Computed values

[rigid-ion Morse (force field)] MgO₆Zn₅ [P3m1, trigonal], +1.5% (101̄0) biaxial strain: V/N = 11.8 Å³ per atom
[bond-order (force field)] ordered CdSe₀.₂₅Te₀.₇₅ [R3m, rhombohedral], +2% (101̄0) biaxial strain: V/N = 33.0 Å³ per atom
[r2SCAN] Nb2MoSi6 [C222]: V/N = 14.1 Å³ per atom
[r2SCAN] B2 AuMn [Pm-3m] (remark: not the ground state): V/N = 16.6 Å³ per atom
[PBE] CuAu-ordered In₀.₅Ga₀.₅Sb: V/N = 33.2 Å³ per atom
[PBE] Ba₂BiNbO₆ [P4/mmm, tetragonal], pressure: 16 GPa: V/N = 14.5 Å³ per atom
[EAM (force field)] bcc tungsten, -1% (110) biaxial strain: V/N = 15.3 Å³ per atom; vs measured: unstrained W (Im-3m): volume = 15.85 Å³/atom (298 K, diffraction)
[MACE-MPA-0 (machine-learned potential)] La₃LuO₆ [P3m1, trigonal]: V/N = 15.6 Å³ per atom
[PET-OMat-S (machine-learned potential)] TiZn₂ [P6₃/mmc, hexagonal], -1% strain applied along the [112̄0] axis: V/N = 15.1 Å³ per atom; vs measured: unstrained TiZn2 (P63/mmc): volume = 15.19 Å³/atom (diffraction)
[PBE] cubic perovskite potassium niobate: V/N = 13.0 Å³ per atom; vs measured: KNbO3 (P4mm): volume = 12.98 Å³/atom (diffraction)
[vdW-DF-C09] CdS₅Sn₄ [I4/mmm, tetragonal], +1.5% (001) biaxial strain: V/N = 24.3 Å³ per atom
[PET-MAD-S 1.6 (machine-learned potential)] C₆Si₅Sn [P3m1, trigonal]: V/N = 11.3 Å³ per atom
[PBEsol] Si₂C (disilicon carbide) [Fd3̄m, cubic]: V/N = 10.9 Å³ per atom
[PBEsol] HgZnSe2 [P3m1]: V/N = 25.6 Å³ per atom
[PBEsol] ordered Zr₀.₇₅Ti₀.₂₅PtSi [Pm, monoclinic], +2% (001) biaxial strain: V/N = 16.1 Å³ per atom
[PET-MAD-S 1.6 (machine-learned potential)] SnAs2S2Te2 [I-4m2]: V/N = 25.3 Å³ per atom
[LAK] Ti6VC2N5 [R3m], +1.5% biaxial strain in the (0001) plane: V/N = 10.0 Å³ per atom
[r2SCAN+rVV10] PdS₄Zr [P2/m, monoclinic], -1.2% (100) biaxial strain: V/N = 20.3 Å³ per atom
[r2SCAN] BiCl₆K₂Rb [Fm3̄m, cubic]: V/N = 37.9 Å³ per atom
[PBE] Pd₂Si₂Y [I4/mmm, tetragonal]: V/N = 17.2 Å³ per atom
[MACE-MPA-0 (machine-learned potential)] ordered TiSi₀.₆₂₅Ge₀.₃₇₅ [Cm, monoclinic], pressure: 8 GPa: V/N = 14.5 Å³ per atom
[SevenNet-l3i5 (machine-learned potential)] O₅SbTa [Pm, monoclinic], -4.5% (001) biaxial strain: V/N = 13.1 Å³ per atom
[PBEsol] GdCuInO4 [I4mm], at 6 GPa: V/N = 11.6 Å³ per atom
[PBE] BiKO₆Zr₂ [Pmm2, orthorhombic]: V/N = 14.8 Å³ per atom